FeCrV2 (Fm-3m) was studied in r2SCAN meta-GGA, where its density equals 7.407 g/cm³, its mean distance to the nearest neighbour equals 2.481 Å, its lattice constant a equals 5.729 Å and its mean distance from the V site to its 8 nearest neighbours equals 2.481 Å.
H2AlCl5 (P1) was studied in r2SCAN+D3(BJ), where its density equals 1.855 g/cm³, its mean distance to the nearest neighbour equals 1.683 Å, its lattice constant a equals 5.139 Å, its lattice constant b equals 6.379 Å, its lattice constant c equals 6.529 Å and its mean distance from the Al site to its 4 nearest neighbours equals 2.162 Å.
Si6Ge5C (P31m) was studied in HSE06 hybrid DFT, where its density equals 3.966 g/cm³, its mean distance to the nearest neighbour equals 2.185 Å, its lattice constant a equals 6.509 Å, its lattice constant c equals 6.204 Å, its mean distance from C to its 4 nearest neighbours equals 1.945 Å and its mean distance from Ge to its 4 nearest neighbours equals 2.398 Å.
RbIF (I4/mmm) was studied in HSE06 hybrid DFT, where its density equals 4.093 g/cm³, its mean distance to the nearest neighbour equals 2.667 Å, its lattice constant a equals 4.228 Å, its lattice constant c equals 21.00 Å and its mean distance from the Rb site to its 5 nearest neighbours equals 2.946 Å.
LiLaPbSeTe2 (Cmcm) was studied in r2SCAN meta-GGA, where its density equals 6.265 g/cm³, its mean distance to the nearest neighbour equals 2.847 Å, its lattice constant a equals 4.483 Å, its lattice constant b equals 14.29 Å, its lattice constant c equals 11.38 Å and its mean distance from the Li site to its 4 nearest neighbours equals 2.685 Å.
Within r2SCAN+D3(BJ), Ca4O4BrCl3 (Cm) is found to have a density of 2.867 g/cm³, a mean distance to the nearest neighbour of 2.202 Å, a lattice constant a of 18.02 Å, a lattice constant b of 4.397 Å, a lattice constant c of 6.192 Å and a β of the conventional cell of 104.2 °.
Within r2SCAN meta-GGA, Ga2InSb3 (P63mc) is found to have a density of 5.534 g/cm³, a mean distance to the nearest neighbour of 2.690 Å, a lattice constant a of 4.420 Å, a lattice constant c of 21.97 Å and a mean distance from the Sb site to its 4 nearest neighbours of 2.722 Å.
Within r2SCAN meta-GGA, Sc2NbGaC (P4/mmm) is found to have a density of 5.220 g/cm³, a mean distance to the nearest neighbour of 2.362 Å, a lattice constant a of 4.422 Å, a lattice constant c of 4.304 Å and a mean distance from the Nb site to its 2 nearest neighbours of 2.152 Å.
Within r2SCAN meta-GGA, NiYSi (P4/nmm) is found to have a density of 5.498 g/cm³, a mean distance to the nearest neighbour of 2.535 Å, a lattice constant a of 4.067 Å, a lattice constant c of 6.417 Å and a mean distance from the Ni site to its 4 nearest neighbours of 2.370 Å.
alpha-tin (uniaxially strained by -2% along [110]) was studied in r2SCAN meta-GGA, where its density equals 5.622 g/cm³, its mean distance to the nearest neighbour equals 2.829 Å, its shortest distance from Sn to its first shell of neighbours equals 2.829 Å, its longest distance from Sn to its first shell of neighbours equals 2.842 Å and its mean transverse strain equals 0.504 %. Measurements on unstrained Sn (gray, cubic, Fd-3m) find a density of 5.769 g/cm³ (298 K).
Within HSE06 hybrid DFT, AlCsC2S2O4 (P-1) is found to have a density of 2.897 g/cm³, a mean distance to the nearest neighbour of 1.636 Å, a lattice constant a of 4.716 Å, a lattice constant b of 5.215 Å, a lattice constant c of 8.218 Å and a mean distance from O to its nearest neighbour of 1.263 Å.
Within r2SCAN meta-GGA, GaNbO4 (gallium niobate) (C2/m) is found to have a density of 5.021 g/cm³, a mean distance to the nearest neighbour of 1.885 Å, a lattice constant a of 12.51 Å, a lattice constant b of 3.797 Å, a lattice constant c of 6.631 Å and a β of the conventional cell of 107.9 °. When it is measured, a = 12.66, b = 3.792, c = 6.615 Å (diffraction, on the paper's own axes).